DFT results

Formula & Symmetry & System & observed & Functional & Remark & Result \\
\hline
B1 cadmium(II) oxide & - & ε$_{biax}$ = -0.8% in the (001) plane & unstrained CdO (Fm-3m): volume 12.94 Å³/atom (diffraction) & DFT-r2SCAN & - & V/N 13.1 Å3/atom \\
rhombohedral V$_{2}$CrMn$_{3}$ & R$\bar{3}$m, No. 166 & at the lattice parameters of Mo$_{2}$CrMn$_{3}$ & - & TM & - & density of states within about 0.2 eV of the Fermi energy 1.744 states/eV per atom \\
orthorhombic MnPt$_{2}$Al & Cmmm, No. 65 & - & - & PBEsol+DMFT & not the ground state & largest screened d-shell local moment in the paramagnetic phase 3.732 μ_B; maximum equal-time d-shell moment 3.856 μ_B \\
trigonal NbMo$_{3}$CN$_{3}$ & P3m1, No. 156 & ε$_{biax}$ = +0.8% in the (0001) plane & - & DFT-r2SCAN & - & density of states within about 0.2 eV of the Fermi energy 0.326 states/eV per atom; E(ε) − E(0) 2.542 meV per atom; ⟨σ$_{∥}$⟩ (tension positive) 5.113 GPa \\
monoclinic Zr$_{4}$SnSe$_{10}$ & C2/m, No. 12 & - & - & r²SCAN+D3(BJ) & - & a-axis length 33.00 Å; b-axis length 3.791 Å; unit-cell edge length c 6.193 Å; D$_{calc}$ 5.459 g/cc; average nearest-neighbour interatomic distance 2.673 Å; cell angle beta (conventional cell) 90.75 degrees \\
orthorhombic WIr$_{2}$Co & Ama2, No. 40 & - & - & BEEF-vdW & - & density of states within about 0.2 eV of the Fermi energy 0.608 states/eV per atom; spin polarization near E$_{F}$ 2.38 %; maximum local spin moment 0.873 μ_B \\
NbVB2 & Amm2 & - & - & MS-PBEl & - & density of states within about 0.4 eV of the Fermi energy 0.284 states/eV per atom \\
orthorhombic FeRhPt$_{4}$ & Amm2, No. 38 & - & - & SCAN & doubtful: it includes the strain energy of another functional's geometry & formation energy -0.17 eV per atom \\